Simulation summary

BaSr3Hf2O7S (Cmmm, orthorhombic), (100) face | r²SCAN | specific surface energy 1.1 J m-2
Nb2Co2AlSb (I-42d, tetragonal) | r²SCAN | calculated band-gap energy 0.8 eV
Zr2SeS (P42/mmc), no spin | r²SCAN | E_f -1.5 eV per atom
Cd2BeSe3 (Cmc21) | r2SCAN+rVV10 | V/N 24 A^3/atom
AlTe (P63/mmc) | a fit to the RPA's screening (on r2SCAN's bands) | range-separation parameter of the model dielectric function 1.15 Å⁻¹
Zn4Ti3Ge3O16 (P1, triclinic) | r²SCAN | bulk modulus B 171 GPa
ScMnP (Pnma) | r²SCAN | mass per unit volume 4.73 g/cm³ | formation energy with respect to competing phases 26 meV/atom | cohesive energy (E_coh) 4.65 eV per atom | Fermi-level density of states 0.26 per eV per atom
Ba3SrC6 (P1) | r2SCAN+rVV10 | G 25 GPa | modulus of elasticity 64 GPa
Na2NbSbO6 (R3, rhombohedral) | r²SCAN | G 41 GPa | modulus of elasticity 106 GPa
La15CuO24 (I4/m, tetragonal), (211) face | r²SCAN | specific surface energy 1.0 J m-2
Na4TeO5 (P-1, triclinic), (11-1) face | r²SCAN | specific surface energy 0.6 J m-2
Ca7BiGa16Se16S16 (P2, monoclinic) | r2SCANh | E_f -1.2 eV per atom
Sr7Pb2Ta2N6 (C2/c, monoclinic) | r2SCAN+rVV10 | magnetization M 0.0 μB per atom
GdYBi22As8Te24 (P1) | HSE | calculated band-gap energy 0.6 eV
HfTi3Ge7TcF32 (Cm, monoclinic) | r2SCAN+rVV10 (remark: the magnetic order is undecided) | largest site-resolved magnetic moment 3.47 μB | magnetisation μ0M 0.09 T | energy of the lowest non-ferromagnetic order relative to the ferromagnetic state 0.0 meV per magnetic atom
CrVO4-type gallium orthophosphate | HSE | calculated Eg^dir 5.58 eV; vs measured: GaPO4 (P3121): band gap 7.1 eV
CoPt3 (Cmmm, orthorhombic) | r²SCAN | E_f -0.1 eV per atom
GeSi4H2 (Cmcm) | r2SCAN+D4 | magnetization M 0.0 μB per atom
Ti8C2N3 (C2/m, monoclinic) | r²SCAN | G 111 GPa | modulus of elasticity 279 GPa
Y3Ga3Ir2O12 (Ia-3d, cubic) | r²SCAN | mass per unit volume 7.33 g/cm³ | formation energy with respect to competing phases 74 meV/atom | cohesive energy (E_coh) 5.88 eV per atom
L12 NiAu3 (Pm-3m) | r²SCAN | V/N 16 A^3/atom
WOs3 (P6_3/mmc, hexagonal) | r²SCAN | G 230 GPa | modulus of elasticity 579 GPa
orthorhombic chromium molybdate | r2SCAN+U | V/N 16 A^3/atom
Ba3IF5 (P4/nmm), (001) surface | r²SCAN | specific surface energy 0.0 J m-2